First-principles data

Task: estimate the DFT-HSE06 result for a nickel-for-tin substitution in tetragonal Sn2TiO4 [No. 135] (1-in-8 replacement).
Answer: calculated widest gap near the Fermi level 1.861 eV, calculated gap between filled and empty levels 1.861 eV, net spin moment of the cell 2 μB and largest spin moment on one atom 1.666 μB
Experiment gives undoped Sn2TiO4 (P42/mbc) a band gap of 1.5 eV (powder, surface photovoltage spectroscopy).

Task: estimate the DFT-HSE06 result for an antimony-for-phosphorus substitution (site 3 of 4) in monoclinic In4Al3P4As3 [No. 8] (1-in-12 replacement).
Answer: calculated widest gap near the Fermi level 1.535 eV and calculated gap between filled and empty levels 1.535 eV

Q: What does DFT-r2SCAN give for a phosphorus-for-selenium substitution (next to 2 Mg and 2 Zn) in monoclinic Mg3Zn3S4Se2 [No. 8] (1-in-6 replacement)?
A: The calculated widest gap near the Fermi level is 1.740 eV and the calculated gap between filled and empty levels is 0.736 eV.

Q: What does BEEF-vdW give for a cadmium-for-bismuth substitution in orthorhombic bismuth indate [No. 62] (1-in-8 replacement)?
A: The calculated widest gap near the Fermi level is 2.569 eV and the calculated gap between filled and empty levels is 0.000 eV.

Task: estimate the DFT-HSE06 result for a neutral vacant gallium site (site 2 of 4) in orthorhombic ordered In0.125Ga0.875P [No. 38] (32-atom host supercell).
Answer: calculated widest gap near the Fermi level 1.687 eV and calculated gap between filled and empty levels 0.000 eV

Q: What does r2SCAN+D3(BJ) give for trigonal ordered PtS1.6Se0.4 [No. 164]?
A: The calculated widest gap near the Fermi level is 0.572 eV and the calculated gap between filled and empty levels is 0.572 eV.

Q: What does DFT-HSE06 give for a neutral H interstitial in CsNaHgS2 [C2/m] (30-atom cell)?
A: The calculated widest gap near the Fermi level is 1.239 eV, the calculated gap between filled and empty levels is 1.069 eV, the net spin moment of the cell is 1 μB and the largest spin moment on one atom is 0.266 μB.

Task: estimate the DFT-HSE06 result for Cd substituting for Zn in Ag2ZnSiO4 [Pc] (1 in 4).
Answer: calculated widest gap near the Fermi level 2.083 eV and calculated gap between filled and empty levels 2.083 eV